Calculated properties

At the hybrid DFT (HSE06) level, CrMo2Pd6Zn3 (Cmmm) (remark: not the ground state) shows a total magnetic moment per atom of 0.35 Bohr magnetons per atom.

According to DFT (PBEsol), Sr2PdSn3 (Cm) has a mass per unit volume of 6.593 g cm⁻³, a mean nearest-neighbor separation of 2.911 Å, a unit-cell edge length a of 11.26 Å, a unit-cell edge length b of 4.951 Å, a lattice parameter c of 7.944 Å and a ∠(a, c) of the conventional cell of 133.5 °.

According to DFT (r2SCAN), CaGeF6 (R-3) (remark: without LO-TO splitting) has a highest Γ-point phonon frequency of 649 cm^-1.

At the hybrid DFT (HSE06) level, HfTa3CN3 (Pm-3m) (remark: without LO-TO splitting) shows a highest Γ-point phonon frequency of 602 cm^-1.

According to MS-B86bl, zinc-blende SrO (F-43m) has a cell volume per atom of 22.5 Å3/atom. When SrO (Fm-3m) is measured, the volume is 17.19 Å³/atom (298 K, diffraction).

According to PET-OMat-S (machine-learned potential), ZnCd3Zr4Bi4 (I4mm) has a bulk elastic modulus of 52 GPa.

According to r2SCAN+D4, Au2In2Sb (P-3m1) (-4.5% [11-20] uniaxial strain, lateral dimensions fixed) has a DOS within ~0.2 eV of E_F of 0.349 states/eV per atom.

At the DFT-LDA level, YTi2N3 (I4/mmm) (at p = 3 GPa) shows a DOS within ~0.2 eV of E_F of 0.386 states/eV per atom.

At the MS0 level, CaAs2 (P21/m) (remark: doubtful: it includes the strain energy of another functional's geometry) shows an enthalpy of formation of -0.78 eV/atom.

According to LDA+SOC, Sc4Au3In (R-3m) (at p = 1.5 GPa) has a computed E_g of 0.00 eV.

At the r2SCAN+D3(BJ)-ATM level, Sr2ScTaO6 (R-3) shows a lowest ω_opt(Γ) (< 0 if imaginary) of -29.12 cm^-1, a ⟨ε_∞⟩ of 4.293, a n_avg (long-wavelength limit, mean over directions) of 2.072 and a n_e − n_o of -0.020.

According to rVV10, Hf2SnS4Se2 (Cm) has an enthalpy of formation of -1.15 eV/atom.

According to DFT (PBEsol), Cu2GeSSe2 (Cmc21) (biaxially strained by +1.2% in the (010) plane) (remark: without LO-TO splitting) has a highest Γ-point phonon frequency of 316 cm^-1.

According to hybrid DFT (HSE06), ZnSiBi2 (I-42d) (remark: doubtful: it includes the strain energy of another functional's geometry) has an enthalpy of formation of 0.18 eV/atom.

According to DFT (PBEsol), Ba3O2Se (P-3m1) has a conduction-band effective mass of 0.46 m₀.

According to HSEsol, ScZrSnC (P-3m1) has a lowest ω_opt(Γ) (< 0 if imaginary) of 67.04 cm^-1.